DFT results

[MACE-MPA-0 (machine-learned potential)] Heusler InMnNi₂: bulk modulus K = 128 GPa
[MACE-MPA-0 (machine-learned potential)] Bi₂Co₃S₂ (C2/m, monoclinic): ΔE_f = -0.24 eV per atom
[DFT-r2SCAN] inverse spinel MgGa2O4 (Imma), -0.8% uniaxial strain along [010]: longest Ga–X distance (X = first-shell neighbor) = 2.008 Å, mean ε_trans = 0.214 %
[PET-OMat-S+D3(BJ) (machine-learned potential)] Ge₂NiRu (Pmn2₁, orthorhombic), -1% biaxial strain in the (010) plane: ΔE vs. the undeformed cell = 1.601 meV per atom, average in-plane stress (tensile positive) = -1.771 GPa
[MACE-MPA-0 (machine-learned potential)] AlGaSb₂ (Pmc2₁, orthorhombic) (remark: without LO-TO splitting): maximum zone-center phonon frequency (no LO-TO splitting) = 286 cm-1
[r²SCAN+D3(BJ)] GaHgSSe (P6̄m2, hexagonal) (remark: doubtful: the gap is so narrow that the bands may be inverted): hole effective mass (harmonic mean over directions) = 0.684 m₀
[DFT-r2SCAN] Hf₅N₆Nb (P3̄m1, trigonal), +1% biaxial strain in the (0001) plane: cell parameter a = 3.213 Å, cell length c = 15.44 Å, mass per unit volume = 12.87 g/cm3, average nearest-neighbour interatomic distance = 2.245 Å, shortest N nearest-neighbour distance = 2.208 Å, longest N–X distance (X = first-shell neighbor) = 2.275 Å
[DFT-PBEsol] GaAl3N4 (Pm): calculated lowest direct band-gap energy E_dir = 3.449 eV; vs expt.: Al0.75Ga0.25N (alloy, wurtzite, P63mc): band gap = 5.25 eV (film, 300 K, deep-UV photoluminescence)
[DFT-PBEsol] GaBP2 (R3m): hole effective mass (harmonic mean over directions) = 0.257 m₀
[DFT-PBE] PtY₂Zn (P4/mmm, tetragonal) (remark: without LO-TO splitting): maximum zone-center phonon frequency (no LO-TO splitting) = 181 cm-1
[GW (G0W0 from LDA)] aluminum arsenide, -4.5% biaxial strain in the (110) plane: calculated lowest direct band-gap energy E_dir = 2.433 eV; vs expt.: unstrained AlAs (zincblende, F-43m): smallest direct gap = 3.03 eV (300 K, excitonic gap, high impurity content, photoluminescence)
[DFT-PBEsol] indium disilicate (C2/m, monoclinic): average electron effective mass = 0.34 m₀